DFT results

DFT-r2SCAN gives the tetragonal YScAs (100) surface (P4/nmm) (film thickness 4.1 Å) a work function of 3.4 eV.

r²SCAN+D3(BJ) gives monoclinic HfVS2Se2 (C2/m) a theoretical band gap of 0.0 eV.

DFT-r2SCAN predicts that the (101) surface of NbPt3Al2 (P4/mmm) (8.2 Å film) has a mean distance to the nearest neighbour of 2.564 Å, a distance between the film's outermost nuclei of 7.249 Å and a shortest distance between two atoms of 2.482 Å.

DFT-PBEsol gives the (100) surface of In2AlN2As (Imm2) (9.2 Å film) an ionization potential of 5.2 eV.

PET-OMAD-S (machine-learned potential) predicts that NbPd6Au2 (Immm) has a bulk modulus of 189 GPa.

DFT-HSE06 gives CaV2O5 (P21/m) a theoretical gap between filled and empty levels of 3.378 eV and a largest spin moment on one atom of 0.774 μB.

DFT-HSE06 predicts that a Ni substitutional on Au in tetragonal Au2AgIn2Sn (P-4m2) (1 in every 8 substituted) has a substitution energy of 0.2 eV.

DFT-HSE06 predicts that the zircon-type HoVO4 (100) surface (film thickness 3.6 Å) has a theoretical band gap of 4.9 eV. In experiments on bulk HoVO4 (I41/amd), the band gap is 3.79 eV (optical absorption).